DFT results

- Y$_2$PBr$_3$ (No. 123): DFT-PBEsol volume 28.8 Å³ per atom
- BaSr$_3$Sn$_4$O$_{12}$ (No. 229): SevenNet-l3i5 (machine-learned potential) volume 14.1 Å³ per atom
- monoclinic gallia: MACE-MPA-0 (machine-learned potential) volume 10.9 Å³ per atom [experimental value: volume 10.44 Å³/atom (273 K, diffraction)]
- Sr$_2$NbTiO$_6$ (No. 123): SevenNet-l3i5 (machine-learned potential) volume 13.0 Å³ per atom
- tungstic oxide (No. 167): PET-MAD-S 1.6 (machine-learned potential) volume 13.3 Å³ per atom [experimental value: WO3 (P21/c): volume 13.24 Å³/atom (diffraction)]
- ordered Sc$_{0.75}$Al$_{0.25}$N (No. 139): PET-OMat-S (machine-learned potential) volume 10.9 Å³ per atom
- CuPt-ordered InAs$_{0.5}$Sb$_{0.5}$: DFT-PBEsol volume 31.4 Å³ per atom
- MoReS$_2$Te$_2$ (No. 8): PBE+D3(BJ) volume 19.8 Å³ per atom